Simulation summary

In2GaAlN4 [P21], shear strain of +3% between the [100] and [010] directions / DFT-PBEsol (remark: without LO-TO splitting) / highest phonon wavenumber at q = 0 (without LO–TO splitting): 696 cm-1
CuSbC2O6 [R-3], at 1.5 GPa / DFT-PBEsol / ΔV/V: -1.611 %
Re4S5Te3 [Pm] / PBE+D3(BJ) / Re-site bond length averaged over the 6 nearest neighbours: 2.532 Å
CaWO3 [Pm-3m] / DFT-r2SCAN / mean atomic volume: 12.3 Å³/atom
Y2GaAlN4 [P2/m] / DFT-PBEsol / ρ: 5.941 g/cc / average distance from each atom to its closest neighbor: 2.210 Å / length of lattice vector a: 5.429 Å / lattice parameter b: 3.233 Å / unit-cell edge length c: 5.611 Å / conventional-cell β: 110.3 deg
HfZr2GeO8 [Imm2] / GLLB-SC / hole eff. mass (directional harmonic avg.): 2.401 m_e
CoAl3 [P4/mmm] / EAM (force field) / mean atomic volume: 15.2 Å³/atom
Ac (actinium) [Fm-3m] / DFT-r2SCAN / length of lattice vector a: 5.694 Å / ρ: 8.167 g/cc / average distance from each atom to its closest neighbor: 4.026 Å [measured: Ac (fcc, Fm-3m): density = 10.07 g/cm³ (298 K, X-ray)]
SnZrSi2O8 [Amm2], at a pressure of 1.5 GPa / DFT-PBE / mean atomic volume: 11.4 Å³/atom
LaGaO3 (lanthanum gallate) [Pm-3m], at a pressure of 6 GPa / MACE-MPA-0 (machine-learned potential) / mean atomic volume: 11.6 Å³/atom [measured: LaGaO3 (Pnma) at ambient pressure: volume = 11.74 Å³/atom (diffraction)]
ordered Sn0.25Si0.75O2 [P2/m], -0.75% [001] uniaxial strain / vdW-DF / hole eff. mass (directional harmonic avg.): 1.387 m_e
MgSnN2 (magnesium tin nitride) [R3m], same cell size and shape as MgGeN2 / HSEsol / calculated smallest direct gap: 1.254 eV [measured: unstrained MgSnN2 (alloy, Fm-3m): band gap = 2.3 eV]